cadmium zinc telluride CdZn4Te5 (space group R3m, rhombohedral) by PBEsol+D3 → volume 29.1 Å³ per atom
cobalt zirconium germanide Co2ZrGe2 (space group I4/mmm, tetragonal), biaxial ε_∥ = -0.8%, (110) plane by DFT (PBEsol) → volume 14.0 Å³ per atom
ZnNi2In (space group P4/mmm) by SevenNet-0 (machine-learned potential) → volume 13.9 Å³ per atom
chalcopyrite CGSe, biaxial ε_∥ = +1%, (100) plane by r2SCAN meta-GGA → lowest optical phonon at the zone centre (negative if imaginary) 66.11 cm⁻¹
InB3P2Sb2 (space group P3m1, trigonal) by r2SCAN meta-GGA → formation energy 0.21 eV per atom
fluorite-type germanium(IV) oxide by LAK → volume 9.1 Å³ per atom; vs measured: GeO2 (P42/mnm): volume = 9.26 Å³/atom (diffraction)
Sb3S2 (space group R-3m) by r2SCAN+SOC → density of states within about 0.2 eV of the Fermi level 0.547 states/eV per atom
HfCu intermetallic (space group P4/nmm, tetragonal) by HSE06 hybrid DFT → formation energy -0.14 eV per atom
Sr2RuAgN (space group P4/mmm) by PET-OMAD-S (machine-learned potential) → lowest optical phonon at the zone centre (negative if imaginary) 41.73 cm⁻¹
CdGaSbSe (space group R3m, rhombohedral), biaxial ε_∥ = -3%, (0001) plane by r2SCAN meta-GGA → energy relative to the unstrained cell 18.89 meV/atom, mean in-plane stress, positive in tension -3.496 GPa
Y2TeSe (space group R3m) by HSE12s → volume 26.2 Å³ per atom
scandium gallium aluminum nitride ScGaAl2N4 (space group Pm, monoclinic), at 16 GPa by DFT (PBEsol) → volume 10.7 Å³ per atom
K4SeS5 (space group Cm, monoclinic) by TM → electron effective mass 0.58 electron masses
As2SO6 (space group C2/c, monoclinic) by r2SCAN meta-GGA → density 3.714 g/cm³, mean distance to the nearest neighbour 1.624 Å, lattice constant a 12.72 Å, β of the conventional cell 115.7 °, mean distance from the As site to its 8 nearest neighbours 2.534 Å
PbZn3SeTe3 (space group Pmm2, orthorhombic) by DFT-LDA → volume 29.5 Å³ per atom
RbKTl2Br3Cl (space group Pm, monoclinic) by HSE06 hybrid DFT → density 4.400 g/cm³, mean distance to the nearest neighbour 3.313 Å, lattice constant a 8.237 Å, lattice constant b 4.763 Å, lattice constant c 8.238 Å, β of the conventional cell 109.2 °
MgHfNi2 (space group Fm-3m) by AM05 → density of states within about 0.2 eV of the Fermi level 0.658 states/eV per atom, mean Fermi velocity 5.149 10⁵ m/s, shear modulus (Hill average) 58.69 GPa, Young's modulus (Hill average) 154.1 GPa, elastic constant C11 193.7 GPa, elastic constant C12 108.5 GPa
AuSn2 (space group I4/mcm) by DFT-LDA → volume 22.7 Å³ per atom; vs measured: AuSn2 (Pbca): volume = 23.72 Å³/atom (diffraction)
AuPdIn intermetallic (space group C2/m, monoclinic) by MACE-MPA-0 (machine-learned potential) → formation energy -0.35 eV per atom
NbVW intermetallic (space group Imma, orthorhombic) by HSE06 hybrid DFT → volume 16.1 Å³ per atom
TaNbCo6Al4 intermetallic (space group I4/mmm, tetragonal) by PET-OMat-S (machine-learned potential) → bulk modulus 186 GPa
Ba3SrAu2O4Cl2 (space group Cm, monoclinic) by DFT (PBEsol) → transverse speed of sound in a polycrystal 1.590 km/s, elastic Debye temperature 184.1 K
K3Sc3SeS2Te3 (space group Cm) by r2SCAN meta-GGA → density 3.839 g/cm³, mean distance to the nearest neighbour 2.870 Å, lattice constant a 7.064 Å, lattice constant b 12.23 Å, lattice constant c 8.136 Å, β of the conventional cell 106.8 °
gold aluminum sulfide AuAlS2 (space group P4_2/m, tetragonal) by DFT-LDA → calculated band gap 2.76 eV